Computed values

formula	space group	system	functional	V/N [Å³ per atom]	lab value
chalcopyrite copper indium telluride	-	-	PET-OMAD-S (machine-learned potential)	29.7	volume 29.33 Å³/atom (diffraction)
rock-salt cesium fluoride	Fm-3m, No. 225	at 2 GPa	PET-MAD-S 1.6+D3(BJ) (machine-learned potential)	25.0	CsF (Fm-3m) at ambient pressure: volume 27.11 Å³/atom (diffraction)
BeZnS2	R3m, No. 160	-	PET-OMAD-S (machine-learned potential)	16.7	-
Ti2MoCN2	P3m1, No. 156	-	r2SCAN meta-GGA	9.8	-
sodium zinc antimonide (NaZnSb)	P4/nmm, No. 129	at 2 GPa	optB86b-vdW	23.0	NaZnSb (P4/nmm) at ambient pressure: volume 24.61 Å³/atom (diffraction)
vacancy-ordered double perovskite rubidium hexachlorostannate	Fm-3m, No. 225	at 2 GPa	PET-OMat-S (machine-learned potential)	27.8	Rb2SnCl6 (Fm-3m) at ambient pressure: volume 28.94 Å³/atom (diffraction)
AlBP2	P-4m2, No. 115	-0.75% biaxial strain in the (110) plane	DFT-LDA	15.2	-
silver (Ag)	-	-1% biaxial strain in the (001) plane	r2SCAN meta-GGA	17.2	unstrained Ag (Fm-3m): volume 16.87 Å³/atom (diffraction)
SrCaMg4Sb4	C2/m, No. 12	-	PET-OMAD-S (machine-learned potential)	28.6	-
rutile tin dioxide	P42/mnm, No. 136	-	DFT-LDA	11.9	volume 11.91 Å³/atom (diffraction)
rock-salt barium sulfide	Fm-3m, No. 225	-1.6% biaxial strain in the (110) plane	revTPSS	32.3	unstrained BaS (Fm-3m): volume 32.58 Å³/atom (diffraction)
B2 cobalt aluminide	-	-	PW91	11.7	-